Calculated properties

monoclinic Sn2Pb6Se5Te2S (Pm, #6); PET-OMat-S (machine-learned potential); bulk modulus 32 GPa
hexagonal Na2ThF6 (P-62m, #189), point defect Th_Na⁰, supercell of 27 atoms; DFT-r2SCAN; mean outward shift of the defect site's first shell of neighbours 0.209 Å; largest shift of a host atom 0.779 Å
TaV2 Laves phase (Fd-3m, #227), point defect Vac_V⁰, supercell of 24 atoms; DFT-r2SCAN; density of states within about 0.4 eV of the Fermi level 1.132 states/eV per atom
monoclinic Ta3NbP4 (C2, #5); SCAN (remark: doubtful: it includes the strain energy of another functional's geometry); energy of mixing from NbP and TaP in the I41md structure -0.723 meV/atom
GeSi3C3Sn (P3m1), (11-20) surface, 5.0 Å film; DFT (LDA); work function 4.8 eV
orthorhombic In2AlAs2Sb (Imm2, #44); SevenNet-0 (machine-learned potential); lowest optical phonon at the zone centre (negative if imaginary) 49.18 cm⁻¹
Fe (I4/mmm), neutral C interstitial, 32-atom cell, from the pure elements; PET-OMat-S (machine-learned potential) (remark: doubtful); formation energy 0.6 eV
tetragonal CaPd2As2(100) (I4/mmm, #139), slab thickness = 4.3 Å; DFT-r2SCAN (remark: doubtful); density of states within about 0.2 eV of the Fermi level 0.407 states/eV per atom
orthorhombic HfTiGe2Si2(110) (F222, #22), slab thickness = 8.6 Å; DFT (LDA); work function 4.1 eV
cubic Cu(111) (Fm-3m, #225), slab thickness = 22.7 Å; DFT-PBEsol; mean distance to the nearest neighbour 2.516 Å; distance between the film's outermost nuclei 20.56 Å; shortest distance between two atoms 2.508 Å
trigonal HfSeTe (P3m1, #156), atomically thin sheet, thickness 1 layer; DFT (LDA) (remark: doubtful: it includes the strain energy of another functional's geometry); formation energy -1.0 eV/atom
InGa6AlN8 (Cm); PBE0@PBE; theoretical widest gap near the Fermi level 3.205 eV; theoretical gap between filled and empty levels 3.205 eV
wurtzite CdTe (P63mc, #186); HSE03; theoretical smallest direct gap 1.447 eV; vs experimental value: CdTe (P63mc): band gap 1.47 eV (film, UV-Vis absorption)
trigonal VSe2 (P-3m1, #164), atomically thin sheet, 4L; HSE03 (remark: not the ground state); largest spin moment on one atom 1.319 μB
orthorhombic Sn2GeSiO8 (Cmm2, #35), point defect V_O⁰ (site 2 of 4), supercell of 24 atoms; PBE0@PBE; theoretical widest gap near the Fermi level 3.243 eV; theoretical gap between filled and empty levels 3.243 eV
rhombohedral Cu3TaSe3S (R3m, #160); DFT-r2SCAN (remark: doubtful: it includes the strain energy of another functional's geometry); energy of mixing from Cu3TaS4 and Cu3TaSe4 in the P-43m structure -2.120 meV/atom
SrMg2CO, (11-20) film, about 8 Å thick (on the ordered crystal's own axes), with Ca for the outermost Sr; DFT-HSE06 (remark: doubtful: the step to a band edge, which was taken from another method's bands, may not hold here); ionization energy 3.2 eV
tetragonal BaSrTi2O6 (I4mm, #107); WC; theoretical band gap 1.8 eV; vs experimental value: Ba0.5Sr0.5TiO3 (alloy, Pm-3m): optical gap 3.05 eV (film, spin-coated at 5500 rpm on Si(100), annealed 850 C, reflectance Tauc plot)
trigonal HfNbN2 (P3m1, #156), point defect V_N⁰, supercell of 36 atoms; DFT-PBE; mean outward shift of the defect site's first shell of neighbours 0.002 Å; largest shift of a host atom 0.073 Å
orthorhombic CoPt2Ni2 (Imm2, #44); DFT-PBEsol; density of states within about 0.2 eV of the Fermi level 1.250 states/eV per atom; spin polarisation near the Fermi level -66.38 %; largest spin moment on one atom 1.945 μB
NaCl-type YBi(001), slab thickness = 18.7 Å; DFT-r2SCAN; work function 4.1 eV
hexagonal RbMgBO3 (P63/mmc, #194), point defect Ge_B, 1 of 6 replaced; HSE06@PBE; theoretical widest gap near the Fermi level 2.540 eV; theoretical gap between filled and empty levels 2.089 eV; net spin moment of the cell 1 μB; largest spin moment on one atom 0.194 μB
rhombohedral In2Ga2AlAs5(11-20) (R3m, #160), slab thickness = 8.2 Å; DFT-PBEsol; surface energy 0.6 J/m2
orthorhombic Mo2SSe3 (Pmn21, #31); DFT (LDA); theoretical band gap 0.8 eV